compound	space group	system	theory	remark	result	measured
1T-PtSe2	P-3m1	-	vdW-DF-cx	-	DOS near E_F (about ±0.2 eV) 0.254 states/eV per atom	-
Al2In2AuCo	R-3m	-	GGA-PBE	-	DOS near E_F (about ±0.2 eV) 0.521 states/eV per atom	-
CoTiSi	P-62m	+1% biaxial strain in the (0001) plane	GGA-PBEsol	-	DOS near E_F (about ±0.2 eV) 0.796 states/eV per atom; strain energy 3.035 meV atom⁻¹	-
Fe2LaBaO6	Fm-3m	spins ferromagnetic	GGA-PBEsol	-	DOS near E_F (about ±0.2 eV) 0.335 states/eV per atom; degree of spin polarisation around E_F -44.43 %; highest spin moment of any atom 2.796 μ_B	-
IrLaKO4	I4mm	-	GGA-PBE	-	DOS near E_F (about ±0.2 eV) 0.523 states/eV per atom	-
Ni6PtFe	Fm-3m	-	GGA-PBEsol	-	DOS near E_F (about ±0.2 eV) 1.147 states/eV per atom; degree of spin polarisation around E_F -67.95 %; highest spin moment of any atom 2.966 μ_B	-
ordered PtGe0.25Si0.75	Pm	-	GGA-PBEsol	-	DOS near E_F (about ±0.2 eV) 0.231 states/eV per atom; Voigt–Reuss–Hill shear modulus 69.49 GPa; polycrystalline Young's modulus (Hill) 185.4 GPa	-
ordered TiSi0.5Ge0.5	Pmma	-1% biaxial strain in the (010) plane	r²SCAN	-	DOS near E_F (about ±0.2 eV) 0.366 states/eV per atom; strain energy 2.061 meV atom⁻¹; mean in-plane stress (negative in compression) -1.674 GPa	-
CdPt6Li	P4/mmm	-	GGA-PBE	-	DOS near E_F (about ±0.2 eV) 0.703 states/eV per atom	-
LaPd2	P6/mmm	-	r²SCAN	-	DOS near E_F (about ±0.2 eV) 0.535 states/eV per atom; ⟨v_F⟩ 4.666 10⁵ m/s	-
TaVS5	Pm	at 10 GPa	GGA-PBEsol	-	DOS near E_F (about ±0.2 eV) 0.529 states/eV per atom	-
Zr2NCl	P-6m2	+1.2% biaxial strain in the (0001) plane	RPBE	-	DOS near E_F (about ±0.2 eV) 0.404 states/eV per atom; ⟨v_F⟩ 3.747 10⁵ m/s	-
AgAuNi2	Pmm2	-3% uniaxial strain along [100], other dimensions held	GGA-PBEsol	doubtful	DOS near E_F (about ±0.2 eV) 1.135 states/eV per atom; degree of spin polarisation around E_F -52.17 %	-
CoMnSSe	-	free-standing 2D crystal	LDA	-	DOS near E_F (about ±0.2 eV) 0.698 states/eV per atom	-
Ti2NbN3	P-3m1	+1.5% uniaxial strain along [0001], other dimensions held	BLYP	-	DOS near E_F (about ±0.2 eV) 0.503 states/eV per atom; strain energy 2.963 meV atom⁻¹; tension-positive uniaxial stress 6.248 GPa	-
Cu3AgTi2	P3m1	-	WC	-	DOS near E_F (about ±0.2 eV) 0.853 states/eV per atom	-
MoCaO3	Pm-3m	at 20 GPa	PBE+SOC	-	DOS near E_F (about ±0.2 eV) 0.324 states/eV per atom	-
VInBa2O6	P4/mmm	-	LDA	-	DOS near E_F (about ±0.2 eV) 0.088 states/eV per atom	-
WNbS4	Cm	+2.4% biaxial strain in the (100) plane, other dimensions held	PBE+D3(BJ)	-	DOS near E_F (about ±0.2 eV) 0.431 states/eV per atom; strain energy 15.79 meV atom⁻¹; mean in-plane stress (negative in compression) 5.943 GPa	-
NbSe2	-	free-standing 2D crystal	r²SCAN	-	DOS near E_F (about ±0.2 eV) 0.932 states/eV per atom	-
AgTe3	Im-3m	-	r²SCAN	doubtful	DOS near E_F (about ±0.2 eV) 0.392 states/eV per atom; ⟨v_F⟩ 8.483 10⁵ m/s	-
TiZrW2N4	Cmmm	at 2 GPa	GGA-PBEsol	-	DOS near E_F (about ±0.2 eV) 0.487 states/eV per atom	-
PtPdNi2	C2/m	-	GGA-PBEsol	-	DOS near E_F (about ±0.2 eV) 1.500 states/eV per atom; ⟨v_F⟩ 2.577 10⁵ m/s; degree of spin polarisation around E_F -67.97 %; highest spin moment of any atom 0.780 μ_B	-
GaZn2CuSe4	R3m	+1% biaxial strain in the (0001) plane	LDA	-	DOS near E_F (about ±0.2 eV) 0.201 states/eV per atom; strain energy 1.792 meV atom⁻¹; mean in-plane stress (negative in compression) 1.289 GPa	-
L10 FeNi	-	-1.5% uniaxial strain along [001]	WC	-	DOS near E_F (about ±0.2 eV) 0.655 states/eV per atom; ⟨v_F⟩ 4.522 10⁵ m/s; degree of spin polarisation around E_F -43.49 %; highest spin moment of any atom 2.609 μ_B	unstrained FeNi (alloy, Fm-3m): ordered moment 2.6 μB (for Fe, neutron diffuse scattering)
CsNO	Amm2	-	LDA	-	DOS near E_F (about ±0.2 eV) 1.312 states/eV per atom; ⟨v_F⟩ 1.860 10⁵ m/s; Voigt–Reuss–Hill shear modulus 11.54 GPa; polycrystalline Young's modulus (Hill) 31.15 GPa; Hill-averaged Poisson ratio 0.350; isotropic aggregate V_P 3.249 km/s	-
Cr2ZrHf2N5	I4/mmm	on the lattice of Hf2ZrTi2N5	GGA-PBE	-	DOS near E_F (about ±0.2 eV) 0.362 states/eV per atom; degree of spin polarisation around E_F 20.05 %; highest spin moment of any atom 2.678 μ_B	-
AlMn	Pm-3m	-	LDA	-	DOS near E_F (about ±0.2 eV) 1.060 states/eV per atom; ⟨v_F⟩ 2.732 10⁵ m/s; degree of spin polarisation around E_F -81.51 %; highest spin moment of any atom 1.690 μ_B	AlMn (τ, P4/mmm): ordered moment 1.94 μB (for Mn)
HgMnS2	P3m1	-	GGA-PBE	-	DOS near E_F (about ±0.2 eV) 0.035 states/eV per atom; degree of spin polarisation around E_F 37.50 %; highest spin moment of any atom 4.253 μ_B	-
W4Ta	R-3m	-	GGA-PBE	-	DOS near E_F (about ±0.2 eV) 0.388 states/eV per atom	-
PbSi4C3Ge2	R3m	-	LDA	-	DOS near E_F (about ±0.2 eV) 0.164 states/eV per atom	-
Ga3Au2Ir2Si3	Pm	-	r²SCAN	-	DOS near E_F (about ±0.2 eV) 0.217 states/eV per atom	-